Computed values

Cs$_4$Ge(P$_2$Se$_6$)$_2$ (space group Pca2$_1$, #29) by optB88-vdW -> a 14.371 Å, b 7.555 Å, c lattice constant 24.777 Å [measured: a = 14.327, b = 7.62, c = 24.63 Å (293 K, diffraction, on the paper's own axes)]
PbCl2-type BaBr$_2$ by vdW-DF3-opt2 -> a 8.199 Å, b 4.911 Å, c lattice constant 9.899 Å [measured: a = 8.276, b = 4.956, c = 9.919 Å (quoted from Brackett et al., on the paper's own axes)]
Bi12GeO20 (space group I23) by LAK -> a 10.367 Å [measured: a = 10.143 Å (cubic, single crystal)]
cubic SrTiO3 (space group Pm-3m) by r²SCAN+D3 -> a 3.895 Å [measured: a = 3.906 Å (powder, X-ray diffraction)]
half-Heusler MnIrSn by r²SCAN+rVV10 -> a 6.113 Å [measured: a = 6.182 Å (diffraction)]
jacobsite (MnFe$_2$O$_4$) by vdW-DF3-opt2 -> a 8.369 Å [measured: a = 8.52 Å (spinel, 298 K)]
IrGe (space group Pnma, #62) by LAK -> a 5.633 Å, b 3.609 Å, c lattice constant 6.358 Å [measured: a = 5.605, b = 3.484, c = 6.296 Å (orthorhombic MnP-type, Pnma setting, single crystal X-ray diffraction, on the paper's own axes)]
alpha-Ti$_2$O$_3$ by rVV10 -> a 5.129 Å, c lattice constant 14.022 Å [measured: a = 5.148, c = 13.63 Å (corundum type)]